compound  space group  case  experiment  method  remark  result
Ag2InAlO4  P-3m1  -  -  a fit to the RPA's screening (on r2SCAN's bands)  -  inverse screening length 1.39 Å⁻¹
β′-MoO₃  -  (0 1 0) face  -  r2SCAN+U+rVV10  -  E_surf 0.54 J/m^2
Ca24Sn3XeO32  P4/mmm  (100) surface  -  r2SCAN  -  E_surf 0.59 J/m^2
TiNb15Co16Ge12Si4  R3m  -  -  r2SCAN  -  crystallographic density D_x 7.76 g/cc; E_hull (compound itself excluded from the hull) 27 meV per atom; atomization energy per atom 5.58 eV/atom; Fermi-level density of states 0.33 per eV per atom
Li₃Zn₄SbS₈  No. 81  -  -  HSE06  -  calculated min. direct gap 1.85 eV
KZrO₂  No. 166  -  -  r2SCAN  -  E_form -2.62 eV/atom
GaAl2P3  Cmc21  -  -  HSE06  -  calculated min. direct gap 2.85 eV
Hf5GaGe3  P63/mcm  (10-10) surface  -  r2SCAN  -  vacuum work function 4.41 eV
ZnTiMoO6  Pbcn  (010) surface, slab: large  -  the study of adsorption in HSE06+D4 (starting from r2SCAN's structures)  -  adsorption energy E_ads of OH calculated using HSE06 with the D4 dispersion correction 2.31 eV
Zn₂AlVN₄  No. 7  point defect Cu_{Zn}  -  the study of a defect (r2SCAN, along one configuration coordinate)  -  defect emission linewidth (FWHM) at T = 300 K 0.35 eV; Huang-Rhys factor of the defect 3.5
quaternary Heusler MnCoNiSn  -  -  saturation moment per atom = 1.2 μB (5 K, magnetisation isotherm to 50 kOe)  r2SCAN  -  maximum on-site magnetic moment 3.79 μB; volume magnetization μ_0M 1.26 T; absolute value of the spin polarization at E_F 40 %; E(lowest non-FM order) − E(FM) 103 meV per magnetic atom
MgHf₁₈N₁₂S₁₅  No. 8  -  -  r2SCAN  the magnetic order is undecided  maximum on-site magnetic moment 0.15 μB; volume magnetization μ_0M 0.03 T; absolute value of the spin polarization at E_F 33 %
Li4CuGa2SbS8  P-42m  (001) surface  -  r2SCAN  -  E_surf 0.54 J/m^2
SrCaSiO4  P21/c  (001) surface  -  r2SCAN  -  E_surf 0.93 J/m^2
LiMg2ZnInO5  Cm  ion: Mn2+, site: Mg  -  a hybrid's calculation of manganese's light (HSE06 ΔSCF on r2SCAN+U's structure, scaled to measurement)  -  Mn²⁺ emission energy 1.72 eV
Ba₂SrIn₂O₆  No. 139  -  -  HSE06  -  magnetization M 0.00 μ_B/atom
GeSi  No. 164  (101̄3) face  -  r2SCAN  may be polar  E_surf 1.35 J/m^2
D019 Fe₃Sn  No. 194  (0001) face, slab: large  -  RPBE  -  RPBE ΔE_ads(*H) -0.70 eV; RPBE ΔE_ads(*Cl) -1.34 eV; hydrogen adsorption energy minus chlorine adsorption energy calculated with the RPBE functional 0.64 eV
BiAsO₃  No. 2  -  -  r2SCAN  -  calculated energy gap 2.87 eV
K₂ZnZrSe₄  No. 31  -  -  r2SCAN+rVV10  -  magnetization M 0.00 μ_B/atom
MgMo₃Te₄  No. 2  -  -  r2SCAN  -  rigidity modulus 27 GPa; elastic modulus (E) 68 GPa
Ni₃Al₂Si₂  No. 166  (0001) face, without spin polarization  -  r2SCAN  -  E_surf 1.18 J/m^2
Li₂MgMn₃O₈  No. 212  -  -  r2SCAN  -  E_form -2.31 eV/atom
CoTeSe  No. 198  -  -  r2SCAN  -  compression modulus 75 GPa
AcZrO2N  Pnma  -  -  r2SCAN  -  crystallographic density D_x 8.24 g/cc; E_hull (compound itself excluded from the hull) -11 meV per atom; atomization energy per atom 6.97 eV/atom
Mg₄ZnO₅  No. 63  -  -  HSE06  -  n-type Fermi surface complexity factor N_v*K* from HSE06 1; m_e* (HSE06, lightest direction) 0.34 m_e; largest principal electron effective mass (HSE06) 0.37 m_e; HSE06 minimum direct CB1–CB2 splitting near the CBM 1.61 eV; assured Fermi surface complexity factor for electrons from HSE06 1; assured DOS mass m_d* for electrons from HSE06 0.34 m_e
Al₂₃SnB₈N₃₂  No. 1  -  -  DD-RSH-CAM with spin-orbit coupling  -  calculated energy gap 2.49 eV
K₂Li₃GaSe₄  No. 72  (0 0 1) face  -  r2SCAN  -  IP 3.47 eV
CuSbAs2  I-42d  -  -  HSE06+D3  -  E_form 0.12 eV/atom
KSmTe2  R-3m  Sb on Te's site  -  the study of a defect (r2SCAN+rVV10, against HSE06's band edges, with one trapped carrier's self-interaction removed)  -  defect formation energy E_f (E_F at midgap, most favorable chemical potentials) 0.83 eV
Cu₂MoTe₄  No. 217  -  -  r2SCAN  -  rigidity modulus 8 GPa; elastic modulus (E) 21 GPa
CsGa₄O(OH)₃F₈  No. 6  (1 1 1̄) face  -  r2SCAN  -  E_surf 0.72 J/m^2